Computed values

PBE+D3(BJ) predicts that trigonal GaB<sub>3</sub>N<sub>3</sub>P (space group P3m1, no. 156) has a mean electron effective mass of 0.47 m_e.

GGA-PBE predicts that tetragonal GeO<sub>2</sub> (germanium dioxide) (space group I4<sub>1</sub>/amd, no. 141) has a volume of 10.9 Å³/atom. As measured, GeO2 (P42/mnm) has a volume of 9.21 Å³/atom (diffraction).

rev-vdW-DF2 gives monoclinic GaB<sub>5</sub>N<sub>4</sub>P<sub>2</sub> (space group Cm, no. 8) a formation energy of -0.36 eV/atom.

PBE+D3 predicts that rhombohedral Sb<sub>2</sub>Te<sub>3</sub> (antimony telluride) (space group R-3m, no. 166) (at 4 GPa) (remark: without LO-TO splitting) has a highest zone-center phonon frequency of 170 cm-1. Experiment gives Sb2Te3 (rhombohedral, R-3m) at ambient pressure a highest zone-centre phonon of 165 cm⁻¹ (Raman spectroscopy).

GGA-PBEsol gives tetragonal ordered HgBr<sub>0.5</sub>I<sub>0.5</sub> (space group I4mm, no. 107) ((110) biaxial strain, ε = +3%) (remark: without LO-TO splitting) a highest zone-center phonon frequency of 182 cm-1.

GGA-PBE predicts that orthorhombic ZrWSi<sub>4</sub> (space group Amm2, no. 38) (using the TiWSi<sub>4</sub> cell parameters) has a mean distance to the nearest neighbour of 2.559 Å and a mean distance from the Zr site to its 10 nearest neighbours of 2.713 Å.

LDA gives tetragonal PrOCl (praseodymium oxychloride) (space group P4/nmm, no. 129) ((001) biaxial strain, ε = -1.5%) a net magnetic moment of 0.67 μB/atom.

SevenNet-0 (machine-learned potential) predicts that Zr4CP4 (space group I4/mmm) (+0.75% biaxial strain in the (001) plane) has a lowest optical phonon at the zone centre (negative if imaginary) of 22.12 cm⁻¹.

PBE+U gives orthorhombic Gd<sub>2</sub>Ru<sub>3</sub>Rh<sub>2</sub>B<sub>4</sub> (space group Pbam, no. 55) a formation energy of -0.40 eV/atom.

LDA gives trigonal AlB<sub>3</sub>N<sub>3</sub>P (space group P3m1, no. 156) (remark: doubtful: it includes the strain energy of another functional's geometry) a formation energy of -1.04 eV/atom.

PBE0@PBE predicts that monoclinic ordered Na<sub>0.5</sub>Li<sub>0.5</sub>C (space group C2/c, no. 15) (+1.5% equibiaxial strain in (001), other strain components zero) has a calculated band gap of 5.51 eV.

GGA-PBE predicts that AuCu5Sn6 (space group C2/m) has a volume of 20.1 Å³/atom.